Simulation summary

With r2SCAN, we obtain for KScPtSn (F-43m) a net magnetization of 0.0 μB/atom.

With HSE06, we obtain for Ba2ZnH6 (Fm-3m) a calculated minimum direct band gap of 2.77 eV.

Calculations on cubic Cu6TaVS8 (copper tantalum vanadium sulfide) (F-43m, cubic) with HSE06 yield a calculated energy gap of 2.2 eV.

Calculations on trigonal RbNiFeCl6 (rubidium nickel iron chloride) (P312, trigonal) with r2SCAN yield a cell volume per atom of 28 Å³ per atom.

Calculations on orthorhombic Na2AuF5 (sodium gold fluoride) (Immm, orthorhombic) with r2SCAN yield a cell volume per atom of 14 Å³ per atom.

Calculations on Cs2CrAs2 (Ibam) with r²SCAN+rVV10 (remark: the magnetic order is undecided) yield a net magnetization of 0.4 μB/atom.

With PBE, we obtain for orthorhombic CeNiSi2 (cerium nickel silicide) (Cmcm, orthorhombic) a ΔHf of -0.8 eV per atom.

Calculations on Ca2Co3Fe2O10 (P1) with PBE+U yield a cell volume per atom of 12 Å³ per atom.

Calculations on trigonal potassium nitrate (KNO3) (P31, trigonal) with PBE yield a cell volume per atom of 16 Å³ per atom. As measured, KNO3 (R3m) has a volume of 15.53 Å³/atom (298 K, diffraction).

Calculations on tetragonal lanthanum phosphate (LaPO4) (I41/a, tetragonal) with HSE06 yield a calculated minimum direct band gap of 6.98 eV. Measurements on LaPO4 (P21/c) find a band gap of 8.7 eV.

Calculations on Li4Co3O8 (P4132) with r²SCAN+U yield a net magnetization of 0.0 μB/atom.

With r2SCAN, we obtain for rhombohedral lanthanum sulfide iodide (LaSI) (R-3m, rhombohedral) a ΔHf of -2.2 eV per atom.

Calculations on monoclinic BN2Si (P21/c, monoclinic) with r2SCAN yield a net magnetization of 0.0 μB/atom.

With r²SCANh, we obtain for triclinic YWO4 (yttrium tungsten oxide) (P-1, triclinic) a calculated energy gap of 2.0 eV.

With r²SCAN+U, we obtain for molybdenum trioxide-II a ΔHf of -1.9 eV per atom. In experiments on MoO3 (Pnma), the formation enthalpy is -737 kJ/mol.

With r2SCAN, we obtain for orthorhombic intermetallic Co2Pt (Immm, orthorhombic) a density ρ of 13.84 g/cm³, a signed distance to the hull of all other phases (positive above) of 71 meV/atom, an atomization energy per atom of 5.10 eV per atom and a D(EF) of 0.98 per eV per atom.

With PBEsol, we obtain for trigonal Co3Ni3N2 (cobalt nickel nitride) (P321, trigonal) a ΔHf of 0.0 eV per atom.

Calculations on ScCoP (Pnma) with r2SCAN yield a G of 102 GPa and a Young modulus of 252 GPa.

Calculations on orthorhombic NbNi3Zn2Sb3 (niobium nickel zinc antimonide) (Imm2, orthorhombic) with PBE yield a ΔHf of -0.3 eV per atom.

Calculations on monoclinic O6Sb2W (P21/c, monoclinic) with r²SCANh yield a calculated energy gap of 1.3 eV. In the lab, O6Sb2W (P-1) shows a band gap of 2.38 eV (nanostructure, UV-vis absorption edge of a suspension).

Calculations on δ2-molybdenum mononitride (treated as non-magnetic) with r2SCAN yield a ΔHf of -0.5 eV per atom. In the lab, MoN (phase not stated) shows a formation enthalpy of -70 kJ/mol.

Calculations on rhombohedral Cs4F12Fe2KLi (R-3m, rhombohedral) with r²SCAN+U yield a density ρ of 4.25 g/cm³ and a signed distance to the hull of all other phases (positive above) of -3 meV/atom.

Calculations on rhombohedral TlBiCdTe3 (thallium bismuth cadmium telluride) (R3m, rhombohedral) with r²SCAN+rVV10 yield a cell volume per atom of 35 Å³ per atom.

With r²SCAN+rVV10, we obtain for orthorhombic Cs2Bi2MnS5 (cesium bismuth manganese sulfide) (Pnma, orthorhombic) a ΔHf of -1.0 eV per atom.